1. La₂Ni₂In (P4/mbm): LDA calculated band gap E_g 0.00 eV [expt.: band gap 0 eV (a metal, no gap)]